r2SCAN predicts that trigonal Sc6C in P-31m, trigonal has a cell volume per atom of 22 Å3/atom.
AM05 predicts that tetragonal BaSe2S in P-421m, tetragonal has a computed smallest valence-to-conduction band gap at the same k-point of 1.033 eV.
PBEsol gives monoclinic MnCoNiAu6 in Cm, monoclinic a magnetic moment per atom of 0.7 Bohr magnetons per atom.
GFN1-xTB (tight binding) gives trigonal divanadium carbide in P-3m1, trigonal a cell volume per atom of 11 Å3/atom. As measured, V2C (Pbcn) has a volume of 10.99 Å³/atom (diffraction).
r2SCAN predicts that tetragonal ordered Mg0.4Cd0.6S0.8Se0.2 in I-4m2, tetragonal has a polycrystalline shear modulus in the Voigt-Reuss-Hill approximation of 17.99 GPa, a Hill-averaged Young's modulus of 48.95 GPa, a C11 of 89.32 GPa, a C12 of 35.11 GPa and a C13 of 52.02 GPa.
PBEsol gives Ta2MoWSi2C6 in Cm a density of states N(E) averaged over approximately EF ± 0.4 eV of 0.401 states/eV per atom.
PBEsol predicts that rhombohedral CoIn2TiO6 in R3, rhombohedral (+1.5% (0001) biaxial strain) (remark: doubtful: the gap is so narrow that the bands may be inverted) has an effective mass of electrons of 1.49 mₑ.
r2SCAN+rVV10 gives trigonal Ge3SeTe2 in P3m1, trigonal a lattice parameter a of 4.093 Å, a c-axis lattice parameter of 10.61 Å, a ρ of 5.957 g/cm3 and a mean nearest-neighbour distance of 2.758 Å.
r2SCAN gives rhombohedral DyAgCu3Au in R3m, rhombohedral an electron spin polarization in an energy window around EF of -41.66 % and a maximum site-projected spin moment of 4.662 μB.
RS-DDH gives monoclinic Mg4WTe3O16 in C2, monoclinic (-3% (001) biaxial strain) a computed smallest valence-to-conduction band gap at the same k-point of 5.111 eV.
vdW-DF-cx gives tetragonal KRuF2Cl2 in P4/mmm, tetragonal a magnetic moment per atom of 0.2 Bohr magnetons per atom.
HSE06 predicts that tetragonal TiGeO4 in I41/amd, tetragonal has a computed energy band gap of 4.4 eV.
r2SCAN gives trigonal ordered IrAl0.5In0.5 in P-3m1, trigonal a cell volume per atom of 15 Å3/atom.
PET-OMat-S (machine-learned potential) predicts that tetragonal Mn2InGe in P4/mmm, tetragonal has an E_form of 0.1 eV per atom.
optPBE-vdW predicts that MoPd4Ag in Pmmm (+1.2% biaxial strain in the (010) plane) has a density of states N(E) averaged over approximately EF ± 0.2 eV of 0.612 states/eV per atom, an E_strained − E_unstrained of 2.599 meV per atom and an avg. in-plane stress (+ = tension) of 2.156 GPa.
r2SCAN predicts that monoclinic BeZnHg3Te5 in Pm, monoclinic (-3% biaxial strain in (001), no Poisson relaxation) has an E_strained − E_unstrained of 18.91 meV per atom and an avg. in-plane stress (+ = tension) of -3.371 GPa.
PBEsol gives cubic CaY2O4 in Fd-3m, cubic an E_form of -3.4 eV per atom.
evGW0@r2SCAN predicts that monoclinic Ba2La2O5 in P21/c, monoclinic (-0.75% (001) biaxial strain) has a computed smallest valence-to-conduction band gap at the same k-point of 5.883 eV.
HLE17 gives cubic Au2MoO4 in Fd-3m, cubic a direction-averaged hole mass mh (harmonic mean) of 2.757 mₑ.
rVV10 gives trigonal Re3VS6Se2 in P3m1, trigonal a ρ of 6.999 g/cm3, a mean nearest-neighbour distance of 2.437 Å, a lattice parameter a of 3.282 Å, a c-axis lattice parameter of 24.41 Å and an average distance from the Re site to its 6 nearest neighbors of 2.455 Å.
HSE06 predicts that orthorhombic Hf3Al5 in Pmmm, orthorhombic has a density of states N(E) averaged over approximately EF ± 0.2 eV of 0.318 states/eV per atom.
PBEsol gives orthorhombic NbAlF5 in Immm, orthorhombic (remark: doubtful: a missing or small moment may come from starting with too little spin, or none) an E_form of -2.6 eV per atom.
r2SCAN gives NbGeO4 in I-4 a ρ of 2.939 g/cm3, a lattice parameter a of 5.515 Å and a c-axis lattice parameter of 8.528 Å.
HSE06 predicts that Pd5ZnAl2 in Cmmm has a density of states N(E) averaged over approximately EF ± 0.2 eV of 0.152 states/eV per atom.
rev-vdW-DF2 gives HfSn3S6Te2 in P3m1 a density of states N(E) averaged over approximately EF ± 0.4 eV of 0.248 states/eV per atom.
rigid-ion Morse (force field) gives monoclinic magnesium orthogermanate in C2/m, monoclinic (remark: without LO-TO splitting) a maximum zone-center phonon frequency (no LO-TO splitting) of 842 cm⁻¹. When Mg2GeO4 (Fd-3m) is measured, the highest zone-centre phonon is 777 cm⁻¹ (powder, Raman).
r2SCAN predicts that rhombohedral ordered Na0.8Cs0.2H in R-3m, rhombohedral has a ρ of 2.268 g/cm3, a mean nearest-neighbour distance of 2.524 Å, a lattice parameter a of 3.596 Å, a c-axis lattice parameter of 45.08 Å and an average distance from the Na site to its 6 nearest neighbors of 2.478 Å.
LDA gives tetragonal Mg4CoCu3 in P4/mmm, tetragonal (remark: doubtful: it includes the strain energy of another functional's geometry) an E_form of 0.0 eV per atom.
HSE06 predicts that tetragonal La2RhNiB2N2 in P-4m2, tetragonal has a cell volume per atom of 13 Å3/atom.
PET-OMat-S (machine-learned potential) gives tetragonal ZrTaTi2V2Ru2 in P-4m2, tetragonal an E_form of -0.3 eV per atom.
SOGGA predicts that SrIrRhO6 in P-31m has a cell volume per atom of 14 Å3/atom.
WC gives tetragonal Ti3Pt4Bi4 in I-42m, tetragonal an effective mass of electrons of 0.39 mₑ.